First-principles data

PBEsol0 gives K₄SnS₄ (P-43m, no. 215) a calculated band gap of 3.5 eV. GGA-PBE gives SrZn₂As₂ (P-3m1, no. 164) (using the SrMn₂As₂ cell parameters) a calculated band gap of 0.6 eV. PW91 predicts that a 2D slab of PdTa₂S₅Se has a calculated band gap of 0.0 eV. AM05 gives TaInS₂ (P-6m2, no. 187) (uniaxial strain ∥ [1-100]: +0.5%) a calculated band gap of 0.0 eV. DFT-LDA gives In8WSSe6 (P3m1) (at 1.5 GPa) a calculated band gap of 0.0 eV. GW (G₀W₀@LDA) predicts that wurtzite gallium phosphide (uniaxial strain ∥ [11-20]: +0.8%) has a calculated band gap of 2.0 eV. Experiment gives GaP (wurtzite, P63mc) a band gap of 2.13 eV (nanostructure, 4 K). GW (G₀W₀@PBE) gives ScInAl₂O₆ (P-3m1, no. 164) a calculated band gap of 4.7 eV. HSE06@PBE gives lithium indium oxide (R-3m, no. 166) (uniaxial strain ∥ [0001]: +1.5%) a calculated band gap of 3.9 eV. When LiInO2 (I41/amd) is measured, the optical gap is 4.0 eV (from a Tauc plot, at an unstated temperature, by diffuse reflectance, on a powder).